Computed values

Calculations on Se substituting for Sb (next to 1 Al and 3 In) in In2AlAsSb2 (space group P3m1) (1 in 8) with vdW-DF2 (remark: doubtful: it includes the strain energy of another functional's geometry) yield a substitution energy of -0.8 eV.

With GGA-PBEsol, we obtain for a neutral copper vacancy defect (VCu) in Al4CuNiW2 (space group P4/mmm) (32-atom cell) a density of states within about 0.4 eV of the Fermi level of 0.775 states/eV per atom.

With LDA, we obtain for Ge2SiC(11-20) surface (space group P3m1) (7.1 Å film) a density of states within about 0.2 eV of the Fermi level of 0.083 states/eV per atom.

With GGA-PBEsol, we obtain for a neutral silicon vacancy defect (VSi) (site 6 of 12) in ordered Ge0.25Si0.75 (space group P3m1) (48-atom cell) (remark: doubtful) a net spin moment of the cell of 0.369 μB and a largest spin moment on one atom of 0.025 μB.

Calculations on a neutral ruthenium vacancy defect (VRu) (next to 1 Ge, 6 Ru and 6 Si) in ordered RuGe0.25Si0.75 (space group R3) (32-atom cell, from the pure elements) with r²SCAN (remark: doubtful: it includes the strain energy of another functional's geometry) yield a formation energy of 1.8 eV.

With MACE-MPA-0 (machine-learned potential), we obtain for Y4S5O (space group P2_12_12) a formation energy of -2.3 eV/atom.

With vdW-DF-cx, we obtain for F substituting for O (3-fold site) in NaLiNb2O6 (space group R3) (1 in 24) (remark: doubtful: it includes the strain energy of another functional's geometry) a substitution energy of 0.0 eV.

With GGA-PBE, we obtain for TiGeSi(0 1 0) surface (space group Fdd2) (8.5 Å film) (remark: doubtful: it includes the strain energy of another functional's geometry) a surface energy of 1.7 J/m2.

Calculations on the (10-10) surface of Ta2NbN3 (space group P-62m) (13.5 Å film) with optB88-vdW (remark: doubtful: it includes the strain energy of another functional's geometry) yield a surface energy of 3.5 J/m2.

Calculations on chalcopyrite MgSiP2 (space group I-42d) with LDA yield a formation energy of -0.4 eV/atom.

Calculations on a substitutional manganese impurity at the tungsten site (MnW) in ReW (space group Cmmm) (25% Mn) with GGA-PBE yield a density of states within about 0.4 eV of the Fermi level of 0.824 states/eV per atom, a spin polarisation near the Fermi level of 8.54 %, a net spin moment of the cell of 2.588 μB and a largest spin moment on one atom of 2.534 μB.

Calculations on ordered Sn0.5Si0.5O2 (space group Pmn2_1) with mBJ yield a hole mass (harmonic mean over directions) of 1.984 m_e.

Calculations on a neutral S-on-Zr antisite in a sheet of ZrS2 (under -0.75% of biaxial strain in its plane, 36-atom cell) with HSE yield a calculated widest gap near the Fermi level of 2.063 eV and a calculated gap between filled and empty levels of 2.063 eV.

With mBJ, we obtain for a substitutional manganese impurity at the lithium site (MnLi) in tetragonal InLiO2 (1 in 8) (remark: doubtful: the moment doesn't fit the electron count, so bands are partly filled on this k-mesh) a net spin moment of the cell of 5.026 μB and a largest spin moment on one atom of 4.512 μB.

Calculations on Zn2HgMg2Te5(11-20) surface (space group R3m) (9.1 Å film) with RPBE yield an ionization energy of 5.4 eV.

With GGA-PBEsol, we obtain for an atomically thin sheet of 3R-WS2 (1 layer) an ionization energy of 5.6 eV. Experiment gives WS2 (R3m) an ionisation energy of 5.74 eV (film, 1 layer).